Simulation summary

Task: estimate the r2SCAN+rVV10 result for Zr2CrN (space group R-3m).
Answer: electronic DOS in a window of about ±0.2 eV centered on the Fermi energy 0.594 states/eV per atom, average Fermi velocity 3.576 10⁵ m/s, spin polarization ratio near the Fermi energy 15.74 % and maximum spin magnetic moment on a single atom 3.976 μB

Q: What does HSE06 give for Cd4 Mg1 S5 (space group No. 160) (-3.6% (11-20) biaxial strain, out-of-plane dimension fixed)?
A: The theoretical smallest valence-to-conduction band gap at the same k-point is 2.476 eV, the strain energy is 28.83 meV/atom and the mean in-plane stress σ∥ (positive = tensile) is -5.496 GPa.

Q: What does PET-OMat-S (machine-learned potential) give for Ge1 La2 Rh3 (space group No. 166)?
A: The C44 is 14.38 GPa and the VRH Poisson's ratio is 0.376.

Task: estimate the HSE06 result for Au2 Ba1 Cd1 Ga1 (space group No. 119).
Answer: electronic DOS in a window of about ±0.2 eV centered on the Fermi energy 0.435 states/eV per atom

Q: What does PBEsol give for C3 Mg2 N6 Zn1 (space group No. 12) (under 4 GPa pressure)?
A: The V/N is 10.3 Å³/atom.

Task: estimate the HSE06 result for Ca3Ga2O6 (space group I4/mmm).
Answer: theoretical smallest valence-to-conduction band gap at the same k-point 4.171 eV

Task: estimate the PBEsol result for Sr4ZnCdAs4 (space group Cm).
Answer: crystal density 5.064 g/cm3, average nearest-neighbour interatomic distance 2.803 Å, lattice parameter along the a axis 16.51 Å, unit cell dimension b 4.364 Å, cell parameter along the c axis 7.539 Å and β (conventional cell) 91.21 °

Task: estimate the PBEsol result for Cd1 Cs3 H5 (space group No. 140) (remark: without LO-TO splitting).
Answer: highest phonon wavenumber at q = 0 (without LO–TO splitting) 1400 cm⁻¹

Task: estimate the mBEEF result for Ge1 Ta2 W3 (space group No. 166).
Answer: electronic DOS in a window of about ±0.2 eV centered on the Fermi energy 0.292 states/eV per atom

Q: What does rev-vdW-DF2 give for B1 Ti2 (space group No. 160)?
A: The electronic DOS in a window of about ±0.2 eV centered on the Fermi energy is 0.754 states/eV per atom.

Task: estimate the optB88-vdW result for Cd1 K1 Na1 Sn1 (space group No. 216).
Answer: V/N 27.7 Å³/atom

Task: estimate the PBEsol result for V3C2Si (space group P63/mmc).
Answer: bulk modulus K 240 GPa

Task: estimate the LDA result for SnTiGe2Te2 (space group P4mm) (-1.2% uniaxial strain along [001]).
Answer: V/N 21.5 Å³/atom

Task: estimate the r²SCAN result for ScInN2 (space group R3m).
Answer: V/N 15.0 Å³/atom

Task: estimate the PET-OMat-S+D3(BJ) (machine-learned potential) result for Al2 As3 In3 P2 (space group No. 160) (biaxially strained by +1% in the (0001) plane) (remark: without LO-TO splitting).
Answer: highest phonon wavenumber at q = 0 (without LO–TO splitting) 433 cm⁻¹

Q: What does r²SCAN give for InB3Sb2As2 (space group Amm2)?
A: The lattice parameter along the a axis is 3.652 Å, the unit cell dimension b is 7.764 Å, the cell parameter along the c axis is 11.00 Å, the crystal density is 5.758 g/cm3 and the average nearest-neighbour interatomic distance is 2.243 Å.

Q: What does PET-OMAD-S (machine-learned potential) give for calcium fluoride (CaF2) (space group No. 225) (uniaxial strain ∥ [111]: -2.25%)?
A: The strain energy is 1.973 meV/atom and the tension-positive uniaxial stress is -2.159 GPa.

Task: estimate the r2SCAN+D4 result for Ba2 Cd1 F6 (space group No. 164).
Answer: me* 0.56 mₑ

Q: What does r2SCAN+D3(BJ)-ATM give for orthorhombic lanthanum scandate (space group No. 62)?
A: The V/N is 13.2 Å³/atom.
Experimentally, it has a volume of 13.31 Å³/atom (diffraction).

Task: estimate the HISS result for WMoNiAl (space group F-43m) (remark: without LO-TO splitting).
Answer: highest phonon wavenumber at q = 0 (without LO–TO splitting) 323 cm⁻¹

Task: estimate the MACE-MPA-0 (machine-learned potential) result for Cu2 Fe1 Ga1 Te4 (space group No. 82).
Answer: V/N 27.7 Å³/atom

Task: estimate the PET-OMAD-S (machine-learned potential) result for rhombohedral aluminum carbide (space group No. 166) (biaxially strained by -1% in the (10-10) plane).
Answer: V/N 11.3 Å³/atom
As measured, unstrained Al4C3 (R-3m) has a volume of 11.42 Å³/atom (diffraction).

Task: estimate the r2SCAN+SOC result for Cl6 Mg1 W1 (space group No. 148).
Answer: theoretical VBM–CBM gap 0.00 eV

Q: What does r²SCAN give for β-molybdenum monoboride (biaxially strained by +2.4% in the (100) plane)?
A: The d_max from Mo to its first coordination shell is 2.585 Å and the strain component in the direction normal to (100) is -1.540 %.